Simulation summary

compound  symmetry  case  functional  result  lab value
rhombohedral AsGaNi<sub>2</sub>O<sub>6</sub>  R3  -  r2SCAN  net spin moment 0.0 μB/atom  -
hexagonal AsC<sub>2</sub>GaV<sub>4</sub>  P-6m2  -  PBEsol+DMFT  largest lasting magnetic moment of any d shell in the paramagnetic regime 0.130 μB; largest unscreened (instantaneous) d-shell local moment 1.791 μB; quasiparticle mass enhancement factor m*/m<sub>b</sub> 1.199  -
orthorhombic CsPbBr3  Pnma  -1.6% uniaxial strain along [010]  MACE-MPA-0 (machine-learned potential)  atomic volume 41 Å3/atom  unstrained CsPbBr3 (Pnma): volume = 39.66 Å³/atom (293 K, diffraction)
tetragonal CuIr<sub>4</sub>NiW<sub>2</sub>  P4/nmm  +3% biaxial strain in (001), no Poisson relaxation  r2SCAN  calculated band gap 0.0 eV  -
tetragonal Ag<sub>5</sub>Cd<sub>4</sub>  I4/mmm  -  r2SCAN  crystallographic density D<sub>x</sub> 9.739 g/cc; mean nearest-neighbor separation 2.913 Å; a-axis length 8.926 Å; c 4.234 Å; ⟨d⟩ from the Cd site to its 12 NNs 3.006 Å  -
TiZnAl  P63/mmc  -  r2SCAN+D3(BJ)-ATM  atomic volume 15 Å3/atom  -
tetragonal CoCu<sub>3</sub>Ni<sub>12</sub>  P4/mmm  -  PBEsol+DMFT  largest lasting magnetic moment of any d shell in the paramagnetic regime 1.295 μB; largest unscreened (instantaneous) d-shell local moment 1.738 μB; quasiparticle mass enhancement factor m*/m<sub>b</sub> 2.468  -
rhombohedral C<sub>2</sub>Mo<sub>3</sub>N<sub>2</sub>Nb  R-3m  -  optPBE-vdW  atomic volume 11 Å3/atom  -